Simulation summary

Within AM05, hexagonal-diamond germanium is found to have a V/N of 23.5 Å³/atom. As measured, Ge (Fd-3m) has a volume of 22.64 Å³/atom (298 K, diffraction).